rhombohedral Sn2SeTe (R-3m) by DFT (LDA) → formation energy -0.35 eV/atom
monoclinic SnMoS2Se2 (P2/m) by DFT-PBEsol (remark: doubtful: it includes the strain energy of another functional's geometry) → formation energy -0.45 eV/atom
fluorite-type stannic oxide (Fm-3m) by DFT (LDA) → formation energy -1.79 eV/atom; vs experiment: SnO2 (rutile, P42/mnm): formation enthalpy = -138.8 kcal/mol
CuS (Fm-3m) by DFT-PBE → formation energy -0.08 eV/atom; vs experiment: CuS (covellite, P63/mmc): formation enthalpy = -53.1 kJ/mol (298.15 K)
Sn2SSe (Fd-3m) by PET-OMat-S (machine-learned potential) → formation energy -0.43 eV/atom
Cd2ZrTiO6 (P4/mmm) by DFT-PBEsol → formation energy -2.15 eV/atom
hexagonal MgZn2O3 (P6_3mc) by BLYP → formation energy -2.08 eV/atom
trigonal Sn3STe2 (P-3m1) by DFT-PBE → formation energy -0.31 eV/atom
tetragonal MnCoNi6 (P4/mmm) by DFT-PBE → formation energy -0.04 eV/atom
monoclinic Sc4In3GaN8 (Pm) by DFT (LDA) (remark: doubtful: it includes the strain energy of another functional's geometry) → formation energy -1.20 eV/atom
tetragonal Ga4AlSb5 (I-4) by DFT-PBEsol → formation energy -0.12 eV/atom
orthorhombic Sc4Mn2In5 (Ibam) by DFT-PBE → formation energy -0.19 eV/atom
monoclinic ScAlO3 (scandium aluminate) (C2/c) by DFT-PBE → formation energy -3.15 eV/atom
Y3InN4 (C2/c) by DFT-r2SCAN → formation energy -1.50 eV/atom
orthorhombic GeSb2Se2Te2 (Imm2) by DFT-PBE (remark: doubtful: it includes the strain energy of another functional's geometry) → formation energy -0.06 eV/atom
GaIn2BN4 (Pm) by DFT-r2SCAN → formation energy -0.12 eV/atom
RbH8GaN4 (P4/n) by SevenNet-l3i5+D3(BJ) (machine-learned potential) → formation energy -0.44 eV/atom
rhombohedral LaFeO3 (R-3c), spins ferromagnetic by optB86b-vdW → formation energy -2.65 eV/atom; vs experiment: LaFeO3 (Pnma): formation enthalpy = -1351 kJ/mol (compiled experimental thermochemistry)
hexagonal MnPtGa (P6_3/mmc) by DFT-PBEsol (remark: doubtful: it includes the strain energy of another functional's geometry) → formation energy -0.38 eV/atom
Ga2Al5As7 (C2), C2 order with 52% unlike pairs by MACE-MPA-0+D3(BJ) (machine-learned potential) → formation energy -0.40 eV/atom
ScSi2TaO8 (I-4) by DFT-PBE → formation energy -2.87 eV/atom
Cs4HFCl2 (Cmmm) by DFT-PBE → formation energy -1.64 eV/atom
monoclinic Mg2CdZnO4 (C2/m) by DFT-PBE (remark: doubtful: the cell isn't fully relaxed) → formation energy -1.78 eV/atom
Pd4Au3Ag2Cd3 (P-3m1) by PET-OMat-S (machine-learned potential) → formation energy -0.23 eV/atom